First-principles data

TiSi5C6 (#157) | GFN1-xTB (tight binding) | theoretical minimum vertical band gap 1.096 eV
Sc2Pd2Pb (P4/mbm) | GGA-PBEsol | crystal density 8.897 g cm⁻³ | average nearest-neighbor distance ⟨dNN⟩ 2.797 angstrom | lattice parameter a 7.605 angstrom | lattice parameter c 3.292 angstrom | ⟨dNN⟩ (Sc site, 6-fold coordination) 2.782 angstrom
SnGeO3 (#12) | r2SCAN+D3(BJ) | theoretical energy band gap 0.84 eV
RbCaBr2I (#51), +2.4% uniaxial strain parallel to [001] | GGA-PBE | lattice parameter a 8.353 angstrom | unit cell dimension b 5.694 angstrom | lattice parameter c 8.697 angstrom | crystal density 3.309 g cm⁻³ | average nearest-neighbor distance ⟨dNN⟩ 3.090 angstrom | shortest bond length from Rb to its first coordination sphere 3.709 angstrom
CaSrNF (#160), (0001) plane strained biaxially by -0.5% | GGA-PBEsol | theoretical minimum vertical band gap 1.863 eV
Fe (#225), ferromagnetic configuration | r2SCAN+rVV10 | theoretical energy band gap 0.00 eV; vs observed: Fe (phase not stated): band gap 0 eV (a metal, no gap)
Ti5VC6 (#12) | LDA (remark: doubtful: it includes the strain energy of another functional's geometry) | E_f -0.87 eV per atom
K2SeBr6 (#225) | r²SCAN | average volume per atom 32.1 Å³/atom; vs observed: volume 30.91 Å³/atom (diffraction)
FePtCo6 (P4/mmm), +3.6% shear strain between [001] and [100] | GGA-PBEsol | density of states N(E) averaged over approximately EF ± 0.2 eV 1.182 states/eV per atom | spin polarization near the Fermi level -60.18 % | highest spin moment of any atom 2.539 μB | E_strain 6.672 meV atom⁻¹ | shearing stress 5.313 GPa
rock-salt AgCl (Fm-3m), started as rocksalt | AM05 | theoretical energy band gap 0.85 eV; vs observed: band gap 3.25 eV (NaCl-type, single crystal, indirect, optical absorption)
In2GaAlAs4 (#25) | HSE06 | theoretical energy band gap 1.13 eV
PbAs2O6 (#162), P = 2.5 GPa | GGA-PBEsol | lattice parameter a 4.889 angstrom | lattice parameter c 5.417 angstrom | crystal density 6.708 g cm⁻³ | average nearest-neighbor distance ⟨dNN⟩ 1.918 angstrom | shortest bond length from O to its first coordination sphere 1.843 angstrom | longest O–neighbour distance in the first coordination sphere 1.843 angstrom; vs observed: PbAs2O6 (P-31m) at ambient pressure: density 6.42 g/cm³ (288 K, specific gravity 15/15 C, crystalline salt); PbAs2O6 (PbSb2O6 type, P-31m) at ambient pressure: a = 4.87, c = 5.49 Å
Sr2HfSnO6 (#87) | LDA | E_f -3.16 eV per atom
1T-SnSSe, (0001) plane strained biaxially by +2.4% | HSE06@PBE | theoretical energy band gap 1.20 eV; vs observed: SnSSe (alloy, P-3m1): band gap 1.59 eV (nanostructure, diffuse reflectance)
In2AsP (#115), (001) plane strained biaxially by -1.2% | r²SCAN | E_strain 2.150 meV atom⁻¹ | mean in-plane normal stress in the tension-positive convention -1.073 GPa
Na2InCrO4 (#12), (001) plane strained biaxially by -1.5% | GGA-PBE | longest Cr–neighbour distance in the first coordination sphere 2.070 angstrom | ε⊥ (normal to the (001) plane) 0.823 %